DFT results

SnSi3C2Ge2 (space group Cmm2) was studied in PBE, where its density of states within about 0.2 eV of the Fermi level equals 0.224 states/eV per atom. orthorhombic VTa3O10 (space group #38) ((001)-plane biaxial strain: +1.6%, cell clamped out of plane) was studied in PET-OMAD-S (machine-learned potential), where its energy relative to the unstrained cell equals 5.228 meV/atom and its mean in-plane stress, positive in tension equals 3.132 GPa. MgGaAlSe4 (space group I-4) (at 1 GPa) was studied in HSE06, where its calculated smallest direct gap equals 3.406 eV. rhombohedral ordered W0.25Mo0.75 (space group #166) was studied in PBEsol, where its volume equals 15.4 Å³ per atom. SnHf2N4 (space group Imma) was studied in PET-MAD-S 1.6 (machine-learned potential), where its bulk modulus equals 201 GPa. Within PBEsol, Ni2AsSb (space group P-6m2) (+3% uniaxial strain along [11-20], other dimensions held) is found to have a calculated band gap of 0.00 eV. Within LAK, tetragonal TiCa2SiO6 (space group #123) (-0.5% uniaxial strain parallel to [110]) (remark: doubtful) is found to have a hole mass (harmonic mean over directions) of 1.139 m_e. monoclinic GeSi2 (space group #8) (-0.8% uniaxial strain parallel to [010]) was studied in PBEsol (remark: doubtful: the gap is so narrow that the bands may be inverted), where its hole mass (harmonic mean over directions) equals 0.243 m_e. Within HSE06@PBE, monoclinic Cd2SeSO6 (space group #6) (keeping the Pb2SeSO6 lattice) is found to have a calculated smallest direct gap of 3.785 eV. tetragonal ordered Hg0.25Zn0.75S (space group #115) (-1.2% (001) biaxial strain) was studied in CHGNet 0.3.0 (machine-learned potential), where its lowest optical phonon at the zone centre (negative if imaginary) equals 20.35 cm⁻¹. CoPd (space group R-3m) was studied in SevenNet-0 (machine-learned potential), where its energy relative to the P-6m2 structure equals -4.09 meV/atom. Within PBE, orthorhombic NbTiO4 (space group #29) (-2.4% (100) biaxial strain) is found to have a volume of 11.5 Å³ per atom. Within LDA, tetragonal SnHfPb2O6 (space group #123) (remark: doubtful: it includes the strain energy of another functional's geometry) is found to have an energy of formation of -2.22 eV per atom. rhombohedral InZnScO4 (space group #160) (strained +3% in shear between [0001] and [1-100]) was studied in LDA, where its mean electron mass equals 0.26 electron masses. rhombohedral AlLuO3 (space group #160) (-2% (0001) biaxial strain) was studied in PET-OMat-S (machine-learned potential), where its energy relative to the unstrained cell equals 7.597 meV/atom and its mean in-plane stress, positive in tension equals -5.534 GPa. Within PBE, hexagonal MoTiN2 (space group #187) (+1% uniaxial strain parallel to [0001]) is found to have a volume of 10.0 Å³ per atom. Ba2ZrPbO6 (space group Fm-3m) (-1% biaxial strain in the (001) plane) was studied in r2SCAN+rVV10 (remark: doubtful), where its mean electron mass equals 0.37 electron masses. monoclinic NiCoRu (space group #8) was studied in SevenNet-0 (machine-learned potential), where its bulk modulus equals 227 GPa. MoCu (space group R-3m) was studied in PBEsol, where its volume equals 13.6 Å³ per atom. Within LDA, an atomically thin sheet of GeSe (+1.5% in-plane biaxial strain) is found to have an electron affinity of 3.70 eV. Within PBEsol, monoclinic CdSbS2Br (space group #12) (+3% uniaxial strain parallel to [100]) (remark: without LO-TO splitting) is found to have a top optical phonon of 311 cm⁻¹. Within r2SCAN, Li8PbO6 (space group R-3) (-0.8% uniaxial strain along [0001]) is found to have a mean electron mass of 0.72 electron masses. SrTiO3 (space group Amm2) was studied in RPBE, where its volume equals 12.7 Å³ per atom. Measurements on SrTiO3 (Pm-3m) find a volume of 11.91 Å³/atom (diffraction). monoclinic Ni4CoSi10 (space group #12) (-1.5% uniaxial strain parallel to [010]) was studied in LDA, where its density of states within about 0.4 eV of the Fermi level equals 0.238 states/eV per atom.